Simulation summary

At the GGA-PBE level, NaNbS2 (space group P63/mmc) (+3% biaxial strain in the (10-10) plane) (remark: without LO-TO splitting) shows a highest Γ-point phonon frequency of 390 cm^-1.
At the GGA-PBE level, PdNi3Ge4 (space group Pm) (at 10 GPa) shows a V/N of 14 Å^3/atom.
At the PET-OMat-S (machine-learned potential) level, LiLaBi2 (space group P4/nmm, tetragonal) (-1.5% strain applied along the [110] axis) shows an energy relative to the unstrained structure of 1.861 meV per atom and a uniaxial normal stress (compression negative) of -1.280 GPa.
At the PW91 level, SiIn (space group I-4m2) (remark: doubtful: it includes the strain energy of another functional's geometry) shows a formation energy from the elements of 0.4 eV/atom.
At the GGA-PBEsol level, CuPt-type In0.5Al0.5P shows a G_VRH of 37.97 GPa, a Young's modulus E in the Hill approximation of 97.59 GPa, an elastic stiffness constant C11 of 133.6 GPa, an elastic stiffness constant C12 of 50.36 GPa and an elastic stiffness constant C13 of 42.34 GPa.
At the GGA-PBEsol level, MgNi2O3 (space group P-3m1, trigonal) shows a K0 of 197 GPa.
According to GGA-PBE, PbGe7 (space group P3m1) (at 4 GPa) has an electronic density of states at the Fermi level N(EF) of 0.145 states/eV per atom.
At the GGA-PBE level, LiAgTa2O6 (space group R3) (-3% biaxial strain in the (0001) plane, other dimensions held) shows an energy relative to the unstrained structure of 21.06 meV per atom and a mean in-plane normal stress in the tension-positive convention of -9.717 GPa.
According to rVV10, WSeTe (space group Cm, monoclinic) (biaxial ε∥ = -0.8%, (001) plane) has a V/N of 24 Å^3/atom.
At the PBE+D3(BJ) level, CdHgTe2 (space group Pmn21) shows a V/N of 35 Å^3/atom.
According to AM05, delafossite InCuO2 (P = 1.5 GPa) has a V/N of 14 Å^3/atom. As measured, InCuO2 (R-3m) at ambient pressure has a volume of 13.60 Å³/atom (diffraction).
According to r²SCAN, Sr2RuSnO6 (space group P4/mmm, tetragonal) (P = 5 GPa) has a ΔV/V0 of -2.669 %.
At the MACE-MPA-0 (machine-learned potential) level, K2NbBiO6 (space group R3) shows a V/N of 17 Å^3/atom.
At the DFT-LDA level, ordered Si0.5Ge0.5 (space group P63/mmc, hexagonal) shows a K0 of 85 GPa.
According to DFT-LDA, CrTaN2 (space group R-3m, rhombohedral) has a D(E) averaged from about 0.2 eV below to about 0.2 eV above EF of 0.482 states/eV per atom, an average electron speed at the Fermi level of 5.361 10⁵ m/s, a near-EF spin polarization of -4.66 % and a highest spin magnetic moment among all atomic sites of 1.772 μ_B.
According to rSCAN, GaAlO3 (space group R3c, rhombohedral) (remark: doubtful: it includes the strain energy of another functional's geometry) has a formation energy from the elements of -2.7 eV/atom.
At the GFN1-xTB (tight binding) level, Mo3ReS8 (space group Pmm2, orthorhombic) (biaxial ε∥ = -2%, (010) plane) (remark: doubtful: it relaxed to a cell whose proportions differ from the given one's by over 8%) shows a V/N of 17 Å^3/atom.
According to GGA-PBE, TaNb6N7 (space group P-6m2, hexagonal) (biaxial ε∥ = +2.4%, (0001) plane) has an energy relative to the unstrained structure of 26.88 meV per atom and a mean in-plane normal stress in the tension-positive convention of 16.01 GPa.
According to GGA-PBE, In4SbBi3 (space group Pmma, orthorhombic) (Pmma configuration, 25% heteroatomic pairs) has a formation energy from the elements of 0.0 eV/atom.
According to PBE+U, Sr4MnVO8 (space group Cmmm) has a calculated lowest unoccupied minus highest occupied band energy on the Brillouin-zone sampling grid (can exceed the band gap, 0 if smaller than 0.1 eV) of 1.01 eV.
At the r²SCAN+rVV10 level, Mo2Re2SSe7 (space group P3m1) (at 2 GPa) shows a D(E) averaged from about 0.4 eV below to about 0.4 eV above EF of 0.556 states/eV per atom.
At the r²SCAN level, Ga3V3N8 (space group P-6, hexagonal) shows a formation energy from the elements of -0.6 eV/atom.
According to GGA-PBE, TaGa (space group P4/mmm, tetragonal) has a V/N of 17 Å^3/atom.
At the GFN1-xTB (tight binding) level, ordered Ge0.25Si0.75 (space group Pmm2, orthorhombic) (P = 1 GPa) (remark: doubtful: the gap is so narrow that the bands may be inverted) shows a conduction-band effective mass of 0.33 m_e.
At the GGA-PBE level, Sn2GeS3 (space group P-3m1, trigonal) shows a V/N of 23 Å^3/atom.
According to vdW-DF-cx, Cd2AgIn (space group F-43m, cubic) has a V/N of 21 Å^3/atom.
According to GGA-PBE, AlBN2 (space group P-4m2) (remark: doubtful) has a reciprocal of the direction-averaged inverse hole effective mass of 0.724 m_e.
At the MACE-MPA-0 (machine-learned potential) level, MgZnAl4Se8 (space group F-43m) shows a V/N of 22 Å^3/atom.
At the GGA-PBEsol level, PbCdTe2 (space group C2/m, monoclinic) (biaxial ε∥ = -1%, (001) plane) shows an energy relative to the unstrained structure of 1.544 meV per atom and a mean in-plane normal stress in the tension-positive convention of -0.788 GPa.
According to PET-OMAD-S (machine-learned potential), ordered Hf0.5Zr0.5O2 (space group Pc, monoclinic) (biaxial ε∥ = -1.6%, (001) plane) has an energy relative to the unstrained structure of 6.905 meV per atom and a mean in-plane normal stress in the tension-positive convention of -6.097 GPa.
According to GGA-PBE, ordered MgSe0.75Te0.25 (space group P3m1, trigonal) (-0.8% strain applied along the [1-100] axis) has a calculated energy gap of 1.5 eV.
At the HSE06@PBE level, a sheet of W2MoS5Se shows a calculated energy gap of 2.3 eV.